Computed values

1. Zr2GaC MAX phase(20-21) slab: r²SCAN E_surf 1.85 J/m2
2. BaRh2Sb2 (I4/mmm, no. 139), spin-orbit: if heavy: Eliashberg theory (on r²SCAN's linear response, with PBEsol's spin-orbit correction) ξ0 (clean limit, r2SCAN + any SOC correction) 486 nm, product λ⟨ω²⟩ of EPC constant and mean square phonon frequency in r2SCAN, with any SOC correction 77 meV²
3. phosphorus oxynitride (Pca2_1, no. 29): r²SCAN magnetic moment per atom 0.00 μ_B/atom
4. GeS (Cmcm): an independent-particle absorption spectrum (r²SCAN+D4, shifted to HSE06's gap) theoretical energy of the absorption threshold above the fundamental gap 0.11 eV, Δn at 589 nm 0.912
5. Co2OsSi4(123) slab (I4_1/a, no. 88), NSP calculation: r²SCAN E_surf 2.04 J/m2
6. ordered IrSb2.25As0.75 (R3, no. 146): r²SCAN+rVV10 mean atomic volume 23.5 Å³/atom
7. CsIn2Sb2 (Immm, no. 71): r²SCAN+rVV10 bulk elastic modulus 21 GPa
8. iridium diphosphide (C2/c, no. 15): HSE06 theoretical band-gap energy 1.05 eV [lab value: IrP2 (arsenopyrite, P21/c): optical gap = 1.0 eV (powder, 295 K, approximate, diffuse reflectance)]
9. Tl4PdI6(201) slab (P4/mnc, no. 128): r²SCAN+rVV10 E_surf 0.25 J/m2
10. AgGa3(210) slab (Pm-3m, no. 221): r²SCAN E_surf 0.39 J/m2
11. lead(IV) oxide (I4/m, no. 87): r²SCAN mean atomic volume 17.7 Å³/atom [lab value: PbO2 (P42/mnm): volume = 13.88 Å³/atom (diffraction)]
12. Na2CuTiO4 (P-1, no. 2): r²SCAN (remark: without LO-TO splitting) highest Γ-point phonon frequency 661 cm⁻¹
13. Sn3TeSe2 (Pnma, no. 62), temperature: 600, bands: hse06, carriers: electrons, doping: 19: AMSET without the carriers' screening of phonons (r²SCAN's bands fitted to HSE06's, with spin-orbit coupling) polar optical phonon scattering rate of electrons in the pure crystal at 600 K 78.8 per ps, AMSET thermopower at n = 10¹⁹ cm⁻³ and T = 600 K -351 μV/K
14. Tl2AgAuGe2Te6(110) slab (C2/c, no. 15): r²SCAN E_surf 0.15 J/m2
15. SrPtAg4(30-31) slab (P-6m2, no. 187): GGA-PBEsol E_surf 1.04 J/m2
16. SmNiH3 (Cmcm), (111) surface: r²SCAN E_surf 1.01 J/m2